Simulation summary

monoclinic TlHgAu(CN)3 (C2/m) by r2SCAN+rVV10 → formation energy from the elements 0.35 eV atom⁻¹
GaCr2TaO8 (Cmmm) by r²SCAN → magnetization M 0.33 μ_B/atom
CaPr2O4 (Pbam) by r²SCAN → volume 15.5 Å³/atom
K2LiCrF6 (P4/mmm) by r2SCAN+U → volume 13.3 Å³/atom
hexagonal K3Ta3O6(BO3)2 (P-62m) by HSE06 → formation energy from the elements -2.73 eV atom⁻¹
monoclinic Nb2VS4 (Pc) by r2SCAN+rVV10 → maximum on-site magnetic moment 2.19 Bohr magnetons, saturation magnetisation μ_0M_s 0.00 T, energy advantage of parallel spin alignment over the best alternative arrangement -99 meV per magnetic atom
monoclinic FeCoAl5 (Cm) by r²SCAN → maximum on-site magnetic moment 1.47 Bohr magnetons, saturation magnetisation μ_0M_s 0.00 T, Fermi-level spin polarization magnitude 0.0 %, energy advantage of parallel spin alignment over the best alternative arrangement -88 meV per magnetic atom
hexagonal Al5C3N (P63mc), compare: mixture by PBE → band-gap energy calculated with the Perdew–Burke–Ernzerhof functional 0.84 eV [expt.: Al5C3N (alloy, P63/mmc): band gap 2.2 eV]
orthorhombic SiBPO6 (P212121) by r²SCAN → volume 11.3 Å³/atom
orthorhombic KCu2TaS4 (Ama2) by r2SCAN+rVV10 → volume 22.9 Å³/atom
Na2FeSnS4 (I-4) by r²SCAN → magnetization M 0.50 μ_B/atom
monoclinic LaYAl2O6 (C2/c), spin polarisation off by PBE → theoretical density 4.58 g/cm³, atomization energy per atom 6.68 eV atom⁻¹
calcite-type indium borate by PBE → formation energy from the elements -2.02 eV atom⁻¹
trigonal Na6O(SO3)(SO4) (P3m1) by r²SCAN → volume 13.9 Å³/atom
trigonal Ni2O3(ClO4) (P-3) by r²SCAN → volume 13.7 Å³/atom
monoclinic BeSiO3 (Cc) by r²SCAN → theoretical density 2.39 g/cm³, atomization energy per atom 6.30 eV atom⁻¹
rhombohedral Rb2Lu3AsS4 (R-3m) by r²SCAN → reaction energy for loss of sulfur as a solid 4.15 eV atom⁻¹, mass fraction released as S in the first step 3.6 %
tetragonal GdRu4Sn4Sb2 (I-42m) by r²SCAN → formation energy from the elements -0.38 eV atom⁻¹
tetragonal Mn2RhPd (I4/mmm) by r2SCAN+rVV10 → maximum on-site magnetic moment 4.00 Bohr magnetons, saturation magnetisation μ_0M_s 0.00 T, Fermi-level spin polarization magnitude 0.0 %, energy advantage of parallel spin alignment over the best alternative arrangement -5.2 meV per magnetic atom
LiNbI2Br4 (P1) by HSEsol → formation energy from the elements -0.97 eV atom⁻¹
monoclinic KAsSeS (Cm) by r²SCAN → magnetization M 0.00 μ_B/atom
orthorhombic K2TiO3 (potassium metatitanate) (Cmcm) by HSE06 → computed lowest direct bandgap 5.19 eV
tetragonal PrOI (praseodymium oxyiodide) (P4/nmm) by PBE → formation energy from the elements -2.63 eV atom⁻¹
SrCu2Ga (R-3m) by PBE → volume 21.3 Å³/atom [expt.: volume 20.96 Å³/atom (diffraction)]